Computed values

We ran VASP (LDA) on the Si junction formed by driving in P from a 30 nm, 5×10²⁰ cm⁻³ doped layer into a background of 6×10¹⁷ cm⁻³ In at 1250 °C for 0.002 s with the interstitial population scaled by 5 and found that its resistance per square is 137 Ω/sq and its active dopant concentration at zero depth is 39.6 10¹⁹ cm⁻³.
We ran r²SCAN+rVV10 on TlGaSi3As4 (C2/m) and found that its net spin moment is 0.0 μ_B/atom.
When Pt3Pd/Rh/Pd(111) under −2% strain is calculated with VASP (RPBE), the d-band centre (ε_d) is -2.24 eV, the min. ΔE_ex with the 2nd layer is 0.17 eV, the upward shift of OH from the scaling line is 0.13 eV, the oxygen reduction overpotential is 0.662 V and the hydrogen evolution reaction (HER) overpotential is 0.14 V.
We ran PBE hop and exchange barriers with kinetic Monte Carlo on Ag on Ag(100), at 345 K and 100 ML/s and found that its atoms embedded in the seed layer by exchange is 0.0 %.
We ran r2SCAN on CeNiGe (I41md) and found that its cell volume per atom is 20 Å3/atom. Measurements on CeNiGe (Pnma) find a volume of 18.83 Å³/atom (diffraction).
We ran the study of doping limits (r²SCAN, against HSE06's band edges) on pyrochlore lanthanum cerate and found that its n-type doping limit (E_CBM − E_F) is 1.30 eV and its p-type doping limit above the VBM is 1.19 eV.
We ran r2SCAN on the (0001) surface of Th2Sb2N (P-3m1) and found that its electron work function is 5.2 eV.
We ran our DFT code (PBEsol) on MoS2: monolayer MoS2 with 1 Mo and 2 S removed, structure ac20b6 and found that its energy difference ΔE with respect to the starting configuration is -0.85 eV.
We ran r2SCAN on Sc3Si2 (P4/mbm) and found that its heat of formation is -0.8 eV/atom.
When Ga2In2As3Sb strained by −2% is calculated with VASP (mBJ), the radiative recombination constant B is 0.278 10⁻¹⁰ cm³/s, the log10 of the phononless electron Auger coefficient is -27.50 cm⁶/s and the energy of the lowest X or L valley above the Γ valley is 0.421 eV.
We ran our DFT code (PBEsol) on Si: the Si(001) surface with 1 B, 2 P and 1 H added, structure c62e81 and found that its energy difference ΔE with respect to the starting configuration is -1.69 eV.
When WSe2 doped to 10^17.1 cm⁻³ with niobium, grown at 600 °C in 10^−3.5 bar of hydrogen with the anion chemical potential a fraction 0.3 of the way from the anion-poor to the anion-rich limit, and subsequently annealed at 425 °C is calculated with VASP (PBEsol), the log₁₀ of the free-hole density n_h in cm⁻³ is 17.02, the acceptor energy level is 0.0789 eV and the dopant supersaturation is -1.19 eV.
When TlPd2Y5 (Cmcm) is calculated with r2SCAN, the density is 6.83 g/cm³, the energy relative to competing phases is 82 meV atom⁻¹, the E_coh is 4.41 eV/atom and the electronic DOS g(E_F) is 0.96 per eV per atom.
We ran r²SCAN+rVV10 on beta-lead phosphate (R-3m) and found that its density is 7.78 g/cm³, its energy relative to competing phases is 5 meV atom⁻¹ and its E_coh is 5.12 eV/atom. As measured, Pb3(PO4)2 (low-temperature monoclinic, C2/c) has a density of 7.38 g/cm³ (single crystal, directly measured density).
When Ag2K (P63/mmc) is calculated with r2SCAN, the cell volume per atom is 24 Å3/atom.
When BeNiF6 (R-3) is calculated with HSE06, the theoretical E_gap is 3.7 eV.
We ran r²SCAN+rVV10 on a NaBOTe(010) slab (Cmc21) and found that its specific surface energy is 0.2 J m-2.
When Al4ErLa (R-3m) is calculated with r2SCAN, the density is 5.47 g/cm³, the energy relative to competing phases is 10 meV atom⁻¹ and the electronic DOS g(E_F) is 0.62 per eV per atom.
When an Al12Re(100) slab (Im-3) is calculated with r2SCAN, the electron work function is 4.0 eV.
We ran r2SCAN on Ti5Y2N8 (P-1) and found that its density is 5.11 g/cm³, its energy relative to competing phases is 122 meV atom⁻¹, its E_coh is 6.40 eV/atom and its electronic DOS g(E_F) is 0.27 per eV per atom.
We ran r2SCAN on PaCo3 (Pm-3m) and found that its density is 12.50 g/cm³, its E_coh is 5.28 eV/atom and its electronic DOS g(E_F) is 0.55 per eV per atom.
When a W2Se3S(001) slab (P21/m) is calculated with r²SCAN+rVV10, the ionisation energy is 5.0 eV.
We ran PBE on Al5Ba3 (P63/mmc) and found that its net spin moment is 0.0 μ_B/atom.
When thorium nitride fluoride (R-3m) is calculated with DD-r²SCANH with spin-orbit coupling, the minimum direct energy gap less the fundamental gap with the dielectric-dependent hybrid DD-r²SCANH is 0.00 eV.